- SiH (space group P-3m1), sheet, 5 layers: DFT (LDA) calculated min. direct gap 2.042 eV
- W<sub>2</sub>MoSi<sub>6</sub> (space group Fmmm), (010) face, film thickness 7.9 Å: DFT-r2SCAN (remark: doubtful: it includes the strain energy of another functional's geometry) surface energy γ 2.49 J/m2
- WS<sub>2</sub> (space group P6<sub>3</sub>/mmc): MS2 calculated max. energy gap near E<sub>F</sub> 0.972 eV, calculated energy gap between occupied and unoccupied states 0.972 eV; vs experiment: band gap 1.35 eV (layer-type)
- PbSn<sub>2</sub>Se<sub>3</sub> (space group P-3m1), (11-20) face, film thickness 6.4 Å: DFT-PBEsol work function φ 4.15 eV
- Mg<sub>4</sub>PBr<sub>5</sub> (space group P-62m): PBE0@PBE calculated electronic band gap 3.64 eV
- LaYGeO5 (space group Pc), N substituting for O (site 4 of 10), 1 in 20: DFT-PBE a 9.589 Å, cell length b 7.251 Å, lattice constant c 7.009 Å, average nearest-neighbor distance at the doped site 1.809 Å, ΔV<sub>atom</sub>/V<sub>atom</sub> 1.237 %
- MnBi<sub>2</sub>Te<sub>4</sub> (space group R-3m), nanosheet, 2-layer: DFT-HSE06 calculated electronic band gap 1.23 eV; vs experiment: MnBi2Te4 (R-3m): band gap 0.06 eV (film, 2 layers, 7 eV laser ARPES)
- WSSe (space group R3m), nanosheet, 3-layer: PBE+D3(BJ) (remark: doubtful) EA 3.27 eV
- GeSi2N4 (space group P21/m), neutral Si vacancy (site 1 of 2), 28-atom cell: HSE03 calculated max. energy gap near E<sub>F</sub> 2.490 eV, calculated energy gap between occupied and unoccupied states 0.000 eV, total magnetization of the cell 4 Bohr magnetons, maximum spin magnetic moment on a single atom 0.796 Bohr magnetons
- Cd<sub>4</sub>Te<sub>2</sub>SeS (space group P-42m): DFT-PBE calculated electronic band gap 0.39 eV
- Pb<sub>2</sub>SnSe<sub>3</sub> (space group P-3m1), (11-20) face, film thickness 8.5 Å: DFT (LDA) E<sub>vac</sub> − E<sub>VBM</sub> 4.71 eV
- Bi2Sb4Te9 (space group Cm), sheet, 2 layers: PBE+D3(BJ) calculated electronic band gap 0.44 eV